Computed values

formula, space group, case, method, remark, volume [Å³ per atom], experimental value
LaGaO₃, P6₃/mmc, -, r2SCANh, -, 14.1, LaGaO3 (Pnma): volume 11.74 Å³/atom (diffraction)
LaRhAl₅, P4/mmm, -, r2SCAN, -, 19.3, -
NaRb₂N, C2, -, MACE-MPA-0 (machine-learned potential), doubtful, 30.7, -
Sr₂AgZn, Amm2, -, rev-vdW-DF2, -, 31.4, -
InSb3N2As2, P3m1, -, r2SCAN+SOC, -, 26.9, -
La₄Se₅S, Pm, -, HSE06, -, 29.9, -
VGa, Cmcm, (001) plane strained biaxially by -1.5%, r2SCAN+SOC, -, 13.7, -
HfTiSi, P4/nmm, uniaxially strained by +1.6% along [110], PBEsol, -, 16.9, -
Cs₂Na₂OAt₂, I4/mmm, -, PET-MAD-S 1.6+D3(BJ) (machine-learned potential), -, 36.6, -
CaMg₂S₃, Immm, -, vdW-DF, -, 20.5, -
C54 TiGe2, Fddd, -2% biaxial strain in the (100) plane, PBEsol, -, 15.0, unstrained TiGe2 (Fddd): volume 15.97 Å³/atom (diffraction)
Ag2HgGeTe4, I-42m, -, r2SCAN+SOC, -, 32.2, -
Sn₄SSeTe₂, R-3m, -, LDA, -, 27.3, -
CoPt₈, I4/mmm, (001) plane strained biaxially by +0.75%, HSE03, -, 15.0, -
CdInAlSe₃Te, P1, uniaxially strained by +3.6% along [100], PET-OMat-S (machine-learned potential), -, 30.5, -
Ru₂CoAl₄, R-3m, uniaxially strained by +2% along [11-20], PET-OMat-S (machine-learned potential), -, 14.6, -
K₂YO₆Br, Fm-3m, -, r2SCAN, -, 13.0, -
CdAt₂, R-3m, pressure: 1 GPa, PET-MAD-S 1.6+D3(BJ) (machine-learned potential), -, 35.9, -
Hf₂Mn, I4/mmm, -, HSE06, -, 18.2, -
Ti₄CoPd, Cmmm, -, HSE06, -, 15.0, -
Be₄SiC₃N₈, C2, -, r2SCAN, -, 9.9, -
SnCd₂Te₃, Pmn2₁, -, r2SCAN, -, 38.9, -
Hf₃Ru₂Ir, P4/mmm, -, r2SCAN, -, 17.0, -
InAl₃N₄, P3m1, pressure: 16 GPa, r2SCAN, -, 10.8, -